Calculated properties

formula & symmetry & case & method & result & measured \\
\hline
Sc$_3$AlN$_4$ & I4/mmm & - & PBE & unit-cell parameter a 4.448 Å; c lattice constant 8.766 Å; density ρ 4.172 g/cm3; mean distance to the closest neighbouring atom 2.161 Å & - \\
SrSnO3 & R-3m & on the lattice of SrTiO3 & HSE06 & computed band gap E$_g$ 5.03 eV & unstrained SrSnO3 (perovskite, Pnma): optical gap 4.06 eV \\
Ru2Ni & P4/nmm & +1% biaxial strain in the (100) plane & PBEsol & density of states within about 0.2 eV of the Fermi energy 1.278 states/eV per atom; strain energy per atom 4.380 meV per atom; half-trace of the in-plane stress tensor (compression negative) 5.699 GPa & - \\
MgZn$_4$S$_4$Se & R3m & uniaxially strained by +1.5% along [1-100], zero transverse strain & PBEsol & hole effective mass (harmonic mean over directions) 0.414 mₑ; strain energy per atom 1.726 meV per atom; uniaxial stress (+ tensile, − compressive) 1.657 GPa & - \\
cubic ZrO2 & Fm-3m & - & revPBE & hole effective mass (harmonic mean over directions) 0.717 mₑ & - \\
dicopper tin trisulfide (Cu$_2$SnS$_3$) & Cm & ordered Cm structure & PBEsol & density ρ 4.818 g/cm3; mean distance to the closest neighbouring atom 2.290 Å; unit-cell parameter a 6.616 Å; b lattice parameter 11.44 Å; c lattice constant 6.596 Å; ∠(a, c) of the conventional cell 109.3 deg & Cu2SnS3 (cubic, F-43m): density 4.68 g/cm³ (experimental, not X-ray) \\
Co4Cu & Cm & -1% uniaxial strain along [100] & SevenNet-0 (machine-learned potential) & mean atomic volume 11.1 Å^3/atom & - \\
CuSiO3 & R32 & - & PBEsol & mean atomic volume 8.7 Å^3/atom & CuSiO3 (R-3): volume 15.50 Å³/atom (diffraction) \\
HfTi$_2$IrSi$_4$ & Pm & +1.5% equibiaxial strain in (001) & PBEsol & unit-cell parameter a 5.051 Å; b lattice parameter 3.836 Å; c lattice constant 6.169 Å; density ρ 8.042 g/cm3; mean distance to the closest neighbouring atom 2.521 Å; shortest Ti nearest-neighbour distance 2.513 Å & - \\
Fe$_2$CoNiB$_2$ & Fmm2 & - & RPBE & magnetization M 0.72 μB per atom & - \\
Ag3Cu3SnSb & Pmm2 & - & PBE & mean atomic volume 17.4 Å^3/atom & - \\
Mn$_6$IrNi & P-6m2 & keeping the Mn$_6$IrPt lattice & PBE & density of states within about 0.2 eV of the Fermi energy 0.855 states/eV per atom & - \\
Y2InGaO6 & P-6m2 & - & HSE06@PBE & computed lowest direct bandgap 3.972 eV & - \\
hexagonal WSnS2Se2 & P-6m2, #187 & lattice parameters set to WVS2Se2 values & PBEsol & computed band gap E$_g$ 0.00 eV & - \\
NbCoCu & Imma & +0.8% biaxial strain in the (001) plane & PET-OMat-S (machine-learned potential) & mean atomic volume 13.4 Å^3/atom & - \\
CdZn$_3$S$_4$ & P3m1 & - & PBE & mean atomic volume 21.6 Å^3/atom & - \\
Mg$_2$ZnO$_3$ & P-3m1 & -1.2% uniaxial deformation along [0001] & BLYP & computed band gap E$_g$ 2.95 eV & - \\
KScHf$_2$O$_6$ & Amm2 & - & SevenNet-0 (machine-learned potential) & E$_f$ -3.16 eV per atom & - \\
Li2Au & I4/mcm & - & AM05 & mean atomic volume 17.5 Å^3/atom & - \\
TaWMo2P4 & Pmm2 & +1.6% biaxial strain in the (001) plane & r2SCAN & computed band gap E$_g$ 0.00 eV & - \\
Zn6SSe3Te2 & P3m1 & at 4.5 GPa & PBE & computed band gap E$_g$ 0.48 eV & - \\
SnGeO$_4$ & Cmmm & - & r2SCAN+rVV10 & softest optical mode frequency at q = 0 (negative if unstable) 125.0 cm⁻¹ & - \\
SnGeSi$_2$O$_8$ & Immm & - & PBEsol & computed band gap E$_g$ 2.41 eV & - \\
GaS & - & sheet, +3.6% biaxial strain in its plane & PBE & strain energy per atom 19.89 meV per atom; mean normal membrane stress (tension positive) 2.982 N/m & - \\